Simulation summary

At the PET-OMAD-S (machine-learned potential) level, N4NbTaTi2 (P2/m) (at 8 GPa) shows a V/N of 10 Å3/atom.
According to GFN1-xTB (tight binding), Mo2S3Se (P3m1) (+1.2% uniaxial strain along [1-100]) (remark: doubtful: it relaxed to a cell whose proportions differ from the given one's by over 8%) has a V/N of 19 Å3/atom.
According to PET-OMat-S (machine-learned potential), HgZnTe2 (P63mc) has a V/N of 33 Å3/atom.
According to PET-OMat-S (machine-learned potential), Ti2CN (Pmm2) has a V/N of 10 Å3/atom.
According to PBE+D3(BJ), PtS4Sn (P2/m) has a V/N of 20 Å3/atom.
At the DFT-PBEsol level, O5VW (Pmn21) (-1.2% biaxial strain in the (001) plane) shows a V/N of 12 Å3/atom.
According to DFT (LDA), PbZnSSe (P3m1) has a V/N of 27 Å3/atom.
In experiments on AlSb (F-43m), the volume is 28.86 Å³/atom (diffraction). According to PET-OMAD-S (machine-learned potential), AlSb has a V/N of 29 Å3/atom.